1. Ti<sub>4</sub>PtZn (P4/mmm, No. 123), (101) face, 8.9 Å film: r²SCAN+SOC surface energy 2.2 J/m^2
2. Hf<sub>2</sub>ZrC<sub>2</sub>N (P3m1, No. 156): r2SCAN lattice parameter a 3.273 Å, lattice parameter c 8.015 Å
3. CaThBr<sub>6</sub> (Pmma, No. 51), nanosheet, 2 layers: r²SCAN+rVV10 (remark: doubtful: a label or description may not fit the structure that was computed) VBM depth below vacuum 6.8 eV
4. VSn<sub>2</sub>S<sub>2</sub>Se<sub>4</sub> (Cm, No. 8), nanosheet, 1 layer: LDA work function Φ 5.7 eV
5. In<sub>8</sub>Se<sub>3</sub>S (Cm, No. 8): PBEsol DOS within ~0.4 eV of E<sub>F</sub> 0.295 states/eV per atom, modulus of rigidity (Hill average) 18.98 GPa, aggregate Young's modulus Y (VRH) 49.07 GPa, Γ-point frequency of the computational cell's topmost phonon branch 169.2 cm^-1, mixing energy relative to In<sub>2</sub>Se and In<sub>2</sub>S in the Cmcm structure 2.421 meV atom⁻¹, polycrystalline Poisson's ratio ν (Hill average) 0.293
6. indium monosulfide (R-3m, No. 166), nanosheet, 1 layer: HSE06+D3 calculated energy band gap 2.6 eV; vs experimental value: bulk InS (orthorhombic, Pnnm): band gap 2.11 eV (single crystal, 10 K, optical absorption)
7. YGa<sub>6</sub> (P4/nbm, No. 125), neutral Ga interstitial, 28-atom cell, Ga-rich: vdW-DF3-opt1 (remark: doubtful: it includes the strain energy of another functional's geometry) energy of formation 1.2 eV
8. In<sub>4</sub>AsSb<sub>3</sub> (C2/m, No. 12), (010) face, 6.2 Å film: r²SCAN+D3(BJ)-ATM (remark: doubtful) DOS within ~0.2 eV of E<sub>F</sub> 0.527 states/eV per atom
9. Cd<sub>2</sub>SnSiP<sub>4</sub> (I-4, No. 82), (100) face, 14.4 Å film: HISS calculated lowest direct band-gap energy E<sub>dir</sub> 1.799 eV
10. Ti2TaNi2Al5 (P4/mbm), (100) surface, 4.3 Å film: HSE12s DOS within ~0.2 eV of E<sub>F</sub> 0.474 states/eV per atom
11. MgPt<sub>2</sub>Al (I4/mmm, No. 139): HSE06 DOS within ~0.4 eV of E<sub>F</sub> 0.223 states/eV per atom
12. TiPd<sub>7</sub>Cu<sub>4</sub> (P-3m1, No. 164): LDA (remark: doubtful: it includes the strain energy of another functional's geometry) enthalpy of formation -0.2 eV per atom
13. Y2GeSb (Cmcm), (001) surface, 4.1 Å film: PET-OMAD-S (machine-learned potential) surface energy 1.0 J/m^2
14. TaCu<sub>2</sub> (P6/mmm, No. 191): PET-OMat-S (machine-learned potential) enthalpy of formation 0.0 eV per atom
15. WMoS<sub>3</sub>Se (P2/m, No. 10), nanosheet, 1 layer: rVV10 calculated energy band gap 1.6 eV
16. Zr<sub>3</sub>GaN (Cmcm, No. 63): PBEsol Debye characteristic temperature from elastic data 467.1 K
17. SrRuIrO<sub>6</sub> (P312, No. 149): HSE06 (remark: doubtful) calculated largest eigenvalue gap in the neighborhood of the Fermi level 1.528 eV, calculated electronic gap between occupied and empty levels 1.528 eV, largest on-site spin moment 1.980 μ_B
18. Ba<sub>3</sub>Mg<sub>2</sub>As<sub>4</sub> (C2/m, No. 12), (010) face, 4.5 Å film: HSE06 electron affinity (EA) 1.9 eV
19. ScAlTa2O8 (Cmmm): HSE06 calculated energy band gap 4.0 eV
20. Sr<sub>2</sub>CrNbO<sub>6</sub> (C2/m, No. 12): r2SCAN (remark: not the ground state) largest on-site spin moment 2.484 μ_B
21. Fe<sub>4</sub>Pd<sub>4</sub>Ni (I4/mmm, No. 139), (001) face, 3.6 Å film: r2SCAN nearest-neighbor distance averaged over all atoms 2.464 Å, film thickness t from the outermost nuclear positions 2.058 Å, shortest interatomic distance d<sub>min</sub> 2.388 Å
22. NbV<sub>5</sub>Mo<sub>2</sub> (I4/mmm, No. 139): optB88-vdW DOS within ~0.4 eV of E<sub>F</sub> 1.325 states/eV per atom
23. MnGe<sub>4</sub>Se<sub>5</sub> (I4, No. 79), (100) face, 8.7 Å film: HSE06 calculated energy band gap 1.3 eV
24. Ag3Cu7 (P4/mmm): r2SCAN lattice parameter a 2.864 Å, lattice parameter c 16.11 Å, crystal density 9.657 g/cc, nearest-neighbor distance averaged over all atoms 2.546 Å, shortest interatomic distance d<sub>min</sub> 2.459 Å
25. InGaAs2 (Pmm2), neutral In-on-As antisite (next to 4 Ga), 24-atom cell, from the pure elements: PET-OMat-S (machine-learned potential) energy of formation 1.9 eV
26. La3NiSn (P63/mmc), (10-10) surface, 12.8 Å film: HSE06 calculated energy band gap 0.0 eV
27. Cu2TeBr6 (R-3), sheet, 2 layers: HISS calculated energy band gap 2.9 eV
28. Cd2SnGeP3As (P1): PET-OMat-S+D3(BJ) (machine-learned potential) S-wave velocity of the polycrystalline material 2.467 km s⁻¹, Debye characteristic temperature from elastic data 282.6 K
29. cubic Ca₂CoWO₆ (Fm-3m): WC DOS within ~0.4 eV of E<sub>F</sub> 0.366 states/eV per atom, spin polarization ratio near the Fermi energy -56.10 %, largest on-site spin moment 2.499 μ_B
30. La<sub>2</sub>CrO<sub>6</sub> (C2/c, No. 15), (001) face, 4.0 Å film: optB88-vdW VBM depth below vacuum 5.6 eV
31. EuVO4, (001) film, about 11 Å thick, with S for the outermost O: HSEsol (remark: doubtful: the k-mesh, or the interpolation on it, may be too coarse) net magnetization 1.1 μB/atom
32. IrNi<sub>5</sub> (Cm, No. 8): PBEsol speed of sound (longitudinal, polycrystalline) 5.569 km s⁻¹, S-wave velocity of the polycrystalline material 2.800 km s⁻¹, Debye characteristic temperature from elastic data 418.3 K